Computed values

formula  space group  functional  result  observed
zinc molybdate  P2/c  r2SCANh  high-frequency dielectric constant 5.05; min ω_opt(Γ) 91 cm^-1; highest Γ-point phonon frequency including LO–TO splitting 928 cm^-1  -
Cd2SnGeP4  I-4  HSEsol  high-frequency dielectric constant 9.91; min ω_opt(Γ) 64 cm^-1; highest Γ-point phonon frequency including LO–TO splitting 396 cm^-1  -
Ba4 O9 Ta2  P-62m  r2SCANh  high-frequency dielectric constant 3.57; min ω_opt(Γ) -96 cm^-1; highest Γ-point phonon frequency including LO–TO splitting 848 cm^-1  -
cadmium pyrovanadate  C2/m  HSE  high-frequency dielectric constant 3.88; min ω_opt(Γ) 78 cm^-1; highest Γ-point phonon frequency including LO–TO splitting 1015 cm^-1  -
Gd2 Mg1 O4  Pnma  HSE06, on the structure from r2SCAN  high-frequency dielectric constant 3.88  -
ZrMoO5  C2/c  HSE  high-frequency dielectric constant 3.33; min ω_opt(Γ) 45 cm^-1; highest Γ-point phonon frequency including LO–TO splitting 1008 cm^-1  -
Ni9 O10 Zn1  P-1  HSE06, on the structure from r2SCAN+U  high-frequency dielectric constant 5.02  -
neodymium orthoferrite  Pnma  HSE06, on the structure from r2SCAN+U  high-frequency dielectric constant 5.13  electronic permittivity 5.34 (orthorhombic perovskite, single crystal, along c, 300 K, IR reflectivity above phonon frequencies)
double perovskite Ba2MnMoO6  Fm-3m  HSE06, on the structure from r2SCAN+U  high-frequency dielectric constant 4.71  -
Ag4Mn3O8  R32  HSE06, on the structure from r2SCAN+U  high-frequency dielectric constant 6.79  -
orthorhombic dysprosium aluminate  -  r²SCAN  high-frequency dielectric constant 3.86  -
Hf2 N2 O1  P1  r2SCANh  high-frequency dielectric constant 6.12; min ω_opt(Γ) 98 cm^-1; highest Γ-point phonon frequency including LO–TO splitting 812 cm^-1  -
Ca1 Ga2 Mg2 N4  Cm  r2SCANh  high-frequency dielectric constant 5.14; min ω_opt(Γ) 114 cm^-1; highest Γ-point phonon frequency including LO–TO splitting 775 cm^-1  -
Bi2 O9 Si3  P63/m  r2SCANh  high-frequency dielectric constant 3.28; min ω_opt(Γ) 64 cm^-1; highest Γ-point phonon frequency including LO–TO splitting 1118 cm^-1  -
F4 Na1 Ti1  Pbcn  HSE06, on the structure from r2SCAN+U  high-frequency dielectric constant 2.08  -
Cd2 Mg1 S3  Cmc21  HSE  high-frequency dielectric constant 4.57; min ω_opt(Γ) 51 cm^-1; highest Γ-point phonon frequency including LO–TO splitting 377 cm^-1  -
Ho1 K3 O7 Si2  P63/mcm  PBE0  high-frequency dielectric constant 2.56  -
Dy2(SeO4)3  Pbcn  HSE  high-frequency dielectric constant 2.43; min ω_opt(Γ) -21 cm^-1; highest Γ-point phonon frequency including LO–TO splitting 1040 cm^-1  -
ordered Hg0.25Zn0.75S  Pmn21  r2SCANh  high-frequency dielectric constant 5.68; min ω_opt(Γ) 38 cm^-1; highest Γ-point phonon frequency including LO–TO splitting 344 cm^-1  -
chalcopyrite lithium gallium telluride  -  r2SCANh  high-frequency dielectric constant 6.32; min ω_opt(Γ) 52 cm^-1; highest Γ-point phonon frequency including LO–TO splitting 334 cm^-1  -
clinopyroxene magnesium metagermanate  C2/c  r²SCAN  high-frequency dielectric constant 3.17; min ω_opt(Γ) 120 cm^-1; highest Γ-point phonon frequency including LO–TO splitting 900 cm^-1; average polar-mode frequency ⟨ω⟩ 334 cm^-1  -
Y2NiMnO6  P21/c  HSE06, on the structure from r2SCAN+U  high-frequency dielectric constant 5.29  -
Sc2W3O12  Pbcn  HSE  high-frequency dielectric constant 2.81; min ω_opt(Γ) 42 cm^-1; highest Γ-point phonon frequency including LO–TO splitting 1054 cm^-1  -
Dy2 O4 Sr1  Pnma  r2SCAN0  high-frequency dielectric constant 3.58; min ω_opt(Γ) 60 cm^-1; highest Γ-point phonon frequency including LO–TO splitting 645 cm^-1  -
O7 Sc2 Sn2  P21/c  r²SCAN  high-frequency dielectric constant 3.84; min ω_opt(Γ) -80 cm^-1; highest Γ-point phonon frequency including LO–TO splitting 982 cm^-1  -
Y3GaO6  Cmc21  HSE  high-frequency dielectric constant 3.65; min ω_opt(Γ) 94 cm^-1; highest Γ-point phonon frequency including LO–TO splitting 699 cm^-1  -
InAl3Sb4  P-43m  HSEsol  high-frequency dielectric constant 10.66; min ω_opt(Γ) 54 cm^-1; highest Γ-point phonon frequency including LO–TO splitting 337 cm^-1  -
Na7 O6 Sb1  R3  r2SCANh  high-frequency dielectric constant 2.77; min ω_opt(Γ) 76 cm^-1; highest Γ-point phonon frequency including LO–TO splitting 628 cm^-1  -
Ba2VSi2O8  P4bm  HSE06, on the structure from r2SCAN+U  high-frequency dielectric constant 3.03  -
F5 K1 Rb1 Sb1  Cmcm  HSE  high-frequency dielectric constant 2.13; min ω_opt(Γ) 16 cm^-1; highest Γ-point phonon frequency including LO–TO splitting 554 cm^-1  -
Ba3 Ge1 O4  Pmn21  r2SCANh  high-frequency dielectric constant 3.97; min ω_opt(Γ) -62 cm^-1; highest Γ-point phonon frequency including LO–TO splitting 677 cm^-1  -
CsCu3O2  P-3m1  r²SCAN  high-frequency dielectric constant 4.50; min ω_opt(Γ) 44 cm^-1; highest Γ-point phonon frequency including LO–TO splitting 638 cm^-1; lowest polar phonon frequency 44 cm^-1; static birefringence 0.89  -